How well do first-principles methods describe CsPd2F5 (Imma)?

Volume: calculated: PBE 18.31 Å³/atom; r2SCAN+rVV10 16.67 Å³/atom; PET-MAD-S 1.6 (machine-learned potential) 17.41 Å³/atom; r²SCAN 17.2 Å³/atom | expt.: 17.03 Å³/atom (diffraction)
Néel temperature: calculated: r²SCAN 76 K | expt.: 38 K